Compound	Symmetry	observed	Functional	Result
Cu3TaS4 (copper tantalum sulfide)	I-42m, No. 121	Cu3TaS4 (P-43m): band gap = 2.83 eV (powder, optical spectroscopy)	HSE06	calculated least direct gap 1.75 eV; calculated band gap with spin-orbit coupling 1.52 eV
XeNO3F (xenon(II) fluoride nitrate)	P21/c, No. 14	-	HSE06	calculated least direct gap 4.44 eV
CsGdSiS4	P212121, No. 19	-	HSE06	calculated least direct gap 3.96 eV
Cd2Ge2As3P	C2, No. 5	-	HSE06	calculated least direct gap 0.74 eV; calculated band gap with spin-orbit coupling 0.69 eV
Ba2MgZr3O9	P4/mmm, No. 123	-	HSE06	calculated least direct gap 4.32 eV
alpha-ditin pyrophosphate	-	Sn2P2O7 (phase not stated): density = 4.009 g/cm³ (amorphous powder)	HSE06	calculated least direct gap 4.79 eV; calculated band gap with spin-orbit coupling 4.71 eV; density 3.80 g/cm³; energy above competing phases 16 meV/atom
matlockite (lead chloride fluoride)	P4/nmm, No. 129	band gap = 5.2 eV (single crystal, reflection spectroscopy)	HSE06	calculated least direct gap 4.59 eV
Sc3GaO6	Ia-3, No. 206	-	HSE06	calculated least direct gap 4.41 eV
KCa7(O2)8	P1, No. 1	-	r²SCAN0	calculated least direct gap 2.73 eV; density 3.14 g/cm³; energy above competing phases 72 meV/atom
Mg2HgZn2Se5	Cm	-	HSE06	calculated least direct gap 2.05 eV
MgZnSeS	P3m1	-	HSE06	calculated least direct gap 3.09 eV; calculated band gap with spin-orbit coupling 2.96 eV
Nb2O2(Se2O5)(SeO3)2	Pc, No. 7	-	HSE06	calculated least direct gap 3.71 eV; calculated band gap with spin-orbit coupling 3.68 eV
SnGeF6	Fm-3m, No. 225	-	r²SCAN0	calculated least direct gap 6.69 eV; density 3.48 g/cm³; energy above competing phases 46 meV/atom
Cd4ZnTe5	R3m, No. 160	Cd0.8Zn0.2Te (alloy, F-43m): optical gap = 1.57 eV (300 K, transmission cut-on energy, optical transmission)	HSE06	calculated least direct gap 1.57 eV; calculated band gap with spin-orbit coupling 1.27 eV
Ca3MgSe4	P4/mmm	-	HSE06	calculated least direct gap 2.95 eV; calculated band gap with spin-orbit coupling 2.80 eV
SrCa3O4	Pm-3m, No. 221	-	r²SCAN0	calculated least direct gap 6.11 eV; density 3.88 g/cm³; energy above competing phases 45 meV/atom